First-principles data

| compound | symmetry | case | method | calculated energy gap [eV] | lab value |
|---|---|---|---|---|---|
| Ca2GeSe4 | Ama2 | - | DFT-r2SCAN | 2.01 | - |
| InCa2KBr6 | R3 | - | r²SCAN+SOC | 3.79 | - |
| Ti3S4Te2 | P3m1 | - | r²SCAN+D3(BJ) | 0.00 | - |
| monoclinic CaGe2O5 | - | -3% strain along [010], no Poisson relaxation | RS-DDH | 6.01 | - |
| Cd2GeSiBi4 | I-4 | - | WC | 0.00 | - |
| Ni4ZnAl3 | P4/mmm | - | DFT-HSE06 | 0.00 | - |
| Sr2OPo | P4/nmm | +4.5% [001]/[110] shear strain | RS-DDH | 2.93 | - |
| Cd2MgS3 | Immm | - | WC | 0.59 | - |
| indium niobate (InNbO4) | Pnc2 | under biaxial strain of +1.2% in the (001) plane | DD-r²SCANH | 5.45 | - |
| AlHf2Si2 | Immm | under biaxial strain of +1.6% in the (010) plane | HSE03 | 0.00 | - |
| Ga2ZnInBa | F222 | - | r²SCAN+D3(BJ) | 0.00 | - |
| Zn2PBr | I-42d | - | RS-DDH | 3.00 | - |
| La4S2TeSeH4 | C2/m | - | DFT-HSE06 | 2.73 | - |
| diiron silicide (Fe2Si) | P-3m1 | +1.5% [0001]/[11-20] shear strain | HSE12s | 0.00 | - |
| AuBe2 | Fd-3m | - | HISS+SOC | 0.00 | - |
| BaCa3S4 | Cmmm | - | DFT-HSE06 | 3.18 | - |
| In4P2AsSb | I-42m | - | r²SCAN+rVV10 | 0.36 | - |
| 1T-titanium(IV) sulfide | P-3m1 | -2% uniaxial strain parallel to [11-20] | r²SCAN+D3(BJ) | 0.00 | TiS2 (P-3m1): band gap = 0.3 eV (give or take 0.1, an indirect gap, at an unstated temperature, by angle-resolved photoemission, on a nearly stoichiometric sample) |
| B19 IrW | - | (001) biaxial strain, ε_∥ = +1.6%, ε_⊥ = 0 | DFT-HSE06 | 0.00 | - |
| digallium pentatelluride (Ga2Te5) | I4/m | +1.2% uniaxial strain parallel to [001] | DFT-HSE06 | 1.62 | Ga2Te5 (I4/m): smallest direct gap = 1.36 eV (film, optical absorption corrected for scattering) |
| TiTa4Mo | C2/m | +1.5% uniaxial strain along [100] | r²SCAN+D3(BJ)-ATM+SOC | 0.00 | - |
| Bi2Te3-type In2Te3 | R-3m | +4.5% uniaxial strain along [11-20] | DFT (LDA) | 0.00 | unstrained In2Te3 (F-43m): band gap = 1.0 eV (298 K) |
| GeSb4STe6 | P-3m1 | - | DFT-r2SCAN | 0.30 | - |
| NaLiIn2Te4 | I-4 | +1.5% shear strain between [001] and [100] | DFT (LDA) | 1.20 | - |